Calculated properties

Within PBE+D3(BJ), CuGaI4 in P2/m (at 1.5 GPa) is found to have a V/N of 28.7 Å³ per atom. Measurements on CuGaI4 (I-4) at ambient pressure find a volume of 35.91 Å³/atom (diffraction).
zincblende indium monoarsenide ((110) biaxial strain, ε = +1%) was studied in AM05, where its E(ε) − E(0) equals 1.758 meV atom⁻¹ and its direction-averaged in-plane stress σip (positive for tension) equals 0.994 GPa.